compound; space group; system; theory; remark; result; measured
reaction Zn(iPr-amd)* → Zn* + iPr-amd* on Co(0001); -; iPr-amd: N,N'-diisopropylacetamidinate; harmonic transition-state theory on rev-vdW-DF2; this method missed its lab check on barriers; "log10 k_f(200 °C) in s⁻¹ 8.2; log10 k_f(300 °C) in s⁻¹ 8.8; log10 k_f(400 °C) in s⁻¹ 9.3; base-10 logarithm of the per-site reverse rate constant in s⁻¹ at 300 °C and unit coverages 6.5"; -
reaction MnCl(CO)⁺(g) → MnCl(g) + CO⁺(g); -; -; ωB97M-V//ωB97X-D3(BJ); "not checked against measurements; unsure, as CCSD(T) disagrees"; energy change on dissociation at 0 K 7.68 eV; -
reactant complex (RC) for the ligand-exchange reaction WOCl4 + BH3 → WH(O)Cl3 + BH2Cl in the gas phase; -; singlet; PBE0-D3(BJ)//ωB97X-D3(BJ); not checked against measurements; enthalpy minus the summed enthalpies of the isolated reactants, all at 298 K -63.6 kJ/mol; -
zircon-type hafnium silicate; -; Y substituting for Si; DD-RSH-CAM; this charge state isn't settled; "nearest-neighbor Y-O distance (charge state +3) 1.98 Å; Δr(Y) from the lattice site, q = +3 1.53 Å; nearest-neighbor Y-O distance (charge state +2) 2.01 Å; Δr(Y) from the lattice site, q = +2 1.35 Å; nearest-neighbor Y-O distance (charge state 0) 2.01 Å; Δr(Y) from the lattice site, q = 0 0.52 Å"; -
oxygen vacancy (V_O) in amorphous indium zinc oxide with In:Zn = 1:1; -; mean over sites; DD-PBE0 + transition-state theory with r2SCAN prefactors; "a learned potential made the glass; not checked against measurements; only 8 of 28 sites gave a value; in r2SCAN it would probably ionise first at most sites; a larger cell would probably lower r2SCAN's barrier at most sites"; "log10 vacancy hopping rate [s⁻¹], lowest-E_a jump, charge 0, 100 °C -12.9; log10 vacancy hopping rate [s⁻¹], lowest-E_a jump, charge 0, 250 °C -5.4; log10 vacancy hopping rate [s⁻¹], lowest-E_a jump, charge 0, 400 °C -1.2"; -
pyrite-type RhSe2; Pa-3; r2SCAN structure; r2SCAN with spin–orbit coupling; -; resistivity–mean free path product, constant-λ approximation 12.3 ×10⁻¹⁶ Ω m²; -
ZnO (space group P63mc) with 2.08% Zr occupancy of the Zn sites (8.8×10²⁰ Zr atoms per cm³); -; periodic array of neutral dopants, at the undoped r2SCAN lattice, no spin-orbit coupling; r2SCAN; the same calculation in HSE06 missed its lab check; "Fermi energy E_F above the valence-band maximum (VBM) 2.653 eV; blue shift of the absorption edge 1.598 eV; optical effective mass of the conduction electrons 0.531 m₀; bare free-carrier plasmon energy 2.14 eV"; -
amorphous InGaZnO4 quenched at 270 K/ps; -; "O atom (bonded to 1 In, 1 Ga and 1 Zn; 3.59 Å from the defect) at an O vacancy holding one H (charge -1; as H on metal; the missing O was bonded to 1 In, 1 Ga and 2 Zn; nearest metals Ga at 1.9 Å, Zn at 2.4 Å, Zn at 2.5 Å, In at 2.9 Å and Ga at 3.4 Å)"; r2SCAN; "such values missed their lab check; a learned potential made the glass; it may ionize in a larger cell; metals trap two of the electrons, and in HSE06 such forms are almost never as stable as charge +1"; "C_Q (e²qQ/h) of ¹⁷O -4.67 MHz; quadrupolar asymmetry parameter η_Q 0.80"; -
SiHN(CH3)2(a) → N(CH3)2(a) + SiH(a) at the Si-terminated TaSi2(10-12) surface; -; -; rev-vdW-DF2; this method missed its lab check; E_TS − E_IS, with the adsorbed reactant as initial state 0.30 eV; -
gaseous AsCl2(NEtMe); -; name: dichloro(ethylmethylamino)arsine; ωB97M-V without VV10//ωB97X-D3(BJ); -; net dipole moment 3.25 D; -
W(110) (clean surface); -; "Hf atom (in C10H10Hf; bonded to 8 C, and to 4 W of the surface) of reacted HfCp2Me2 (split into C10H10Hf (on W) and 2 × CH3 (on W)), coverage 0.88 per nm²"; PBEsol ΔSCF on r2SCAN+rVV10 geometries; "its lab check passed, but had no case like this; its calibration, in a metal, may not carry over; other products may be lower; less sure for a transition metal in a compound"; Hf 4f7/2 core-level binding energy relative to E_F (calibrated against one experimental peak) 14.67 eV; -
amorphous multicomponent oxide with In, Ga and Zn cations in a mole ratio of 5:1:6; -; "O atom (neighbours Zn at 1.91 Å (which has 4 O), In at 2.15 Å (5 O), In at 2.35 Å (6 O), In at 2.43 Å (6 O); 2.79 Å from the defect) at an O vacancy (charge +2; the missing O was bonded to 2 In and 2 Zn; nearest metals Zn at 1.9 Å, In at 2.2 Å, In at 2.3 Å, Zn at 2.6 Å and Ga at 3.2 Å), 1 eV broadening, energy scale calibrated to ZnO's measured peak"; LAK with a full core hole on r2SCAN geometries; "not checked against measurements; a learned potential made the glass"; "O K-edge XAS peak cross-section (1st of 3 peaks) 1.05 Mb; O K-edge XANES peak height (absolute cross section, 2nd of 3 peaks) 0.68 Mb; σ_peak (O K-edge XAS, peak 3 of 3) 0.42 Mb"; -
atomic H adsorbed on amorphous SiO2 with 4.1 F per nm²; -; coverage 0.69 per nm²; r2SCAN+rVV10; "distant slab atoms move, so it may depend on the cell's size; one small patch, and a learned potential made the glass; the surface is metastable, as it has a lower form; a bond of the surface opens"; shortest bond from adsorbate H to surface O 0.96 Å; -
decomposition of surface-bound Ni(CO) to Ni* and CO* on Al/Ni-terminated NiAl (110); -; -; optB88-vdW//rev-vdW-DF2; the same calculation in rev-vdW-DF2 missed its lab check; E_TS − E_IS, with the adsorbed reactant as initial state 0.73 eV; -
the gas-phase dissociative electron attachment e⁻ + HiPr-fmd → CH3CHNHCHNCH(CH3)2⁻ + CH3; -; parent molecule: N,N'-diisopropylformamidine; B2GP-PLYP-D3(BJ)//ωB97X-D3(BJ); not checked against measurements; minimum energy thermochemically required for the reaction at 0 K 3.23 eV; -
a-Si2N2O (NH2: 1.7 nm⁻², OH: 3.4 nm⁻², NH: 3.4 nm⁻²); -; reaction O-H* + Si3H8 → O-SiH2(SiH3)* + SiH4, 1.18 nm² cell, gas at 10 Pa; transition-state theory on r2SCAN+rVV10; "this method missed its lab check on sticking probabilities; its edge-sharing tetrahedra may be unusually reactive; one patch of a glass that a learned potential made; the slab has a lower form; with estimated vibrations"; "base-10 logarithm of the Arrhenius A factor for reaction from the adsorbed precursor state in s⁻¹ at 250 °C 11.6; common logarithm of the forward reaction rate coefficient (per second, from the adsorbed state) at 250 °C -3.0"; -
gaseous GaH2(OSiMe3); -; name: dihydrido(trimethylsiloxo)gallium; binary-encounter-Bethe (BEB) theory on Hartree-Fock orbitals with an ωB97M-V threshold; not checked against measurements; "70 eV total electron ionisation (EI) cross-section 16.9 Å²; 100 eV total electron ionisation (EI) cross-section 16.5 Å²; 200 eV total electron ionisation (EI) cross-section 13.2 Å²; 500 eV total electron ionisation (EI) cross-section 7.90 Å²; 1000 eV total electron ionisation (EI) cross-section 4.87 Å²"; -
amorphous multicomponent oxide with In, Ga and Zn cations in a mole ratio of 1:1:4; -; "Zn atom (bonded to 4 O; 3.22 Å from the defect) at interstitial H (charge -1; as H on metal; nearest metals Zn at 1.7 Å, In at 1.8 Å, Zn at 2.6 Å, Ga at 3.2 Å and Zn at 3.2 Å)"; r2SCAN; "not checked against measurements; a learned potential made the glass; usually not the lowest form at this charge; without the cell's charged background, about 0.2 eV higher per unit of positive charge; with the core hole its sign may differ"; "initial-state chemical shift of the Zn 1s binding energy from its mean in the defect-free film -0.10 eV; change in the atom's initial-state Zn 1s binding energy on introducing the defect -0.13 eV"; -
splitting of chemisorbed SiH2Cl2 into adsorbed SiHCl2 and a hydrogen adatom on Si-terminated WSi2(112) with the tetragonal structure; -; -; harmonic transition-state theory on optB88-vdW//rev-vdW-DF2; the same calculation in rev-vdW-DF2 missed its lab check on barriers; "log10 k_f(200 °C) in s⁻¹ 9.2; log10 k_f(300 °C) in s⁻¹ 9.6; log10 k_f(400 °C) in s⁻¹ 9.9; base-10 logarithm of the per-site reverse rate constant in s⁻¹ at 300 °C and unit coverages -0.5; log10 of the reactive sticking coefficient at 300 °C -2.4"; -
gaseous WO2H(OiPr); -; name: hydrido(isopropoxo)dioxotungsten; binary-encounter-Bethe (BEB) theory on Hartree-Fock orbitals with an ωB97M-V threshold; "not checked against measurements; Hartree-Fock's electronic state may differ from DFT's"; "ionization rate constant K_iz for Maxwellian electrons at T_e = 2 eV 1.1e-16 m³/s; ionization rate constant K_iz for Maxwellian electrons at T_e = 3 eV 1.4e-15 m³/s; ionization rate constant K_iz for Maxwellian electrons at T_e = 5 eV 1.2e-14 m³/s; ionization rate constant K_iz for Maxwellian electrons at T_e = 10 eV 8.2e-14 m³/s"; -
amorphous WO3 with 4.1 OH per nm² (a model of tungsten's native oxide); -; "reaction O-H* + HfCl4 → O-HfCl3* + HCl at a full inhibitor layer of acetic acid (bound by AcOH + OH* → C2H3O2* + H2O; 3.4 per nm²), less one molecule per cell,, 1.46 nm² cell, gas at 10 Pa"; transition-state theory on optB88-vdW//r2SCAN+rVV10; "not checked against measurements; one patch of a glass that a learned potential made; with estimated vibrations"; "base-10 logarithm of the reverse rate coefficient in s⁻¹ at 250 °C 12.5; log10 of the reactive sticking probability at 250 °C -0.1"; -
gas-phase dissociative ionization e⁻ + HfH(NMe2)3 → Hf(NMe2)3 + H⁺ + 2 e⁻; -; -; r2SCAN-D4//ωB97X-D3(BJ); not checked against measurements; minimum energy thermochemically required for the reaction at 0 K 17.04 eV; -
Ni2SbTe2; P63/mmc; -; r2SCAN; without dispersion, so weakly bound layers or chains may lie too far apart; "a 3.895 Å; unit-cell edge length c 16.510 Å"; a = 3.903, c = 15.634 Å (diffraction)
beta-gallium oxide; -; Ta substituting for Ga, octahedral Ga site, charge +2, no free-carrier scattering, 1e20 defects/cm³; r2SCAN + T-matrix and Boltzmann transport; "this method missed its lab check on dopants that give free carriers; the defect's scattering is probably a little low"; "avg. phonon-defect scattering rate (ΔIFC only, f = 1.5 THz) 2.8 ns⁻¹; avg. phonon-defect scattering rate (ΔIFC only, f = 2 THz) 13 ns⁻¹; avg. phonon-defect scattering rate (ΔIFC only, f = 3 THz) 110 ns⁻¹; avg. phonon-defect scattering rate (ΔIFC only, f = 4 THz) 93 ns⁻¹; avg. phonon-defect scattering rate (ΔIFC only, f = 6 THz) 72 ns⁻¹"; -